{"compound": "FrCrSe₂", "system": "film, in (112̄0) orientation,, about 8 Å thick (on the ordered crystal's own axes)", "method": "DFT-PBEsol", "largest spin moment on one atom [μB]": 3.072}
{"compound": "CoCu7", "space_group": "P21/m", "system": "(010) surface, 3.7 Å film", "method": "DFT-PBEsol", "remark": "doubtful: the result may have an error that comes from the set-up or the analysis", "largest spin moment on one atom [μB]": 1.775}
{"compound": "RbK₂OsO₄ (100)", "space_group": "I4̄m2", "system": "12.7 Å film", "method": "r2SCAN+rVV10", "largest spin moment on one atom [μB]": 0.457}
{"compound": "K4RuN6O12", "space_group": "R-3", "system": "neutral K vacancy (site 2 of 2), 46-atom cell", "method": "DFT-r2SCAN", "remark": "doubtful: the run may have ended in a false, metastable or unconverged electronic or spin state", "largest spin moment on one atom [μB]": 0.431}
{"compound": "RbCoBiCl₆ (112̄0)", "space_group": "P312", "system": "10.0 Å film", "method": "DFT-PBEsol", "largest spin moment on one atom [μB]": 2.454}
{"compound": "BaIrSbO₆ (112̄0)", "space_group": "P312", "system": "10.6 Å film", "method": "r2SCAN+D3(BJ)", "largest spin moment on one atom [μB]": 0.558}
{"compound": "Li₃SbNi₂O₆", "space_group": "C2/m", "experiment": "ordered moment = 1.62 μB (for Ni, at a low temperature, by neutron diffraction, on a powder)", "method": "TASK", "largest spin moment on one atom [μB]": 1.653}
{"compound": "RbAuI4O12", "space_group": "C2", "system": "neutral I vacancy (site 2 of 2), 36-atom cell", "method": "DFT-r2SCAN", "remark": "doubtful: the result may have an error that comes from the set-up or the analysis", "largest spin moment on one atom [μB]": 0.322}
{"compound": "Co₂V₂O₇", "space_group": "C2/m", "method": "DFT-r2SCAN", "largest spin moment on one atom [μB]": 2.597}
{"compound": "Zr₂MnPt₉", "space_group": "P4/mmm", "system": "neutral N interstitial (Nᵢ), 24-atom cell", "method": "DFT-r2SCAN", "remark": "doubtful: the result may have an error that comes from the set-up or the analysis", "largest spin moment on one atom [μB]": 3.812}
{"compound": "Rb₂TiF₅ (010)", "space_group": "Immm", "system": "12.6 Å film", "method": "DFT-HSE06", "largest spin moment on one atom [μB]": 0.785}
{"compound": "SrV₃O₈ (100)", "space_group": "C2/m", "system": "4.3 Å film", "method": "r2SCAN+SOC", "largest spin moment on one atom [μB]": 0.566, "largest orbital moment on one atom, in size [μB]": 0.004}
{"compound": "CsNiC₂N₂Cl", "space_group": "I4/mmm", "method": "WC", "largest spin moment on one atom [μB]": 1.487}
{"compound": "Rb₂Co₂NiS₄ (110)", "space_group": "Fmmm", "system": "9.8 Å film", "method": "DFT-HSE06", "largest spin moment on one atom [μB]": 1.938}
{"compound": "Na₂NiVF₇", "space_group": "Imma", "system": "neutral vanadium-site vacancy (v_V), 44-atom cell", "method": "DFT-PBEsol", "remark": "not the ground state", "largest spin moment on one atom [μB]": 1.548}
{"compound": "Cs2TlMnCl6", "system": "(110) film, about 8 Å thick (on the ordered crystal's own axes)", "method": "DFT-HSE06", "largest spin moment on one atom [μB]": 3.798}